Crystal; Symmetry; System; Method; Remark; Result; measured
InGaAl₂Sb₄; P4̄2m, No. 111; -; PET-OMat-S+D3(BJ) (machine-learned potential); -; lowest ω_opt(Γ) (< 0 if imaginary) 36.06 1/cm; -
Ru2PdPtO8; Immm; -; MS0; -; formation energy -0.9 eV/atom; -
InP; P4₂/mnm, No. 136; -; LDA; -; mean atomic volume 26 A^3/atom; InP (F-43m): volume 25.41 Å³/atom (diffraction)
BaMgS₂O₈; R3̄, No. 148; -; r²SCAN; without LO-TO splitting; top zone-centre optical mode 1167 1/cm; -
Ga₃AlAs₂Sb₂; P3m1, No. 156; ε_biax = -2% in the (112̄0) plane; r²SCAN; -; lowest ω_opt(Γ) (< 0 if imaginary) 36.63 1/cm; -
N₃Cl; Cmc2₁, No. 36; under 8 GPa; rVV10; -; mean atomic volume 13 A^3/atom; -
MgCdZn₄S₆; Pmm2, No. 25; -; r²SCAN; -; "crystallographic density Dx 3.898 g/cm³; average distance from each atom to its closest neighbor 2.367 Å; unit cell dimension a 3.885 Å; cell parameter along the b axis 3.885 Å; unit-cell parameter c 16.67 Å; average S-site bond length (4 nearest neighbors) 2.390 Å"; -
CrB₃; R3̄m, No. 166; -; r²SCAN; -; mean atomic volume 8 A^3/atom; -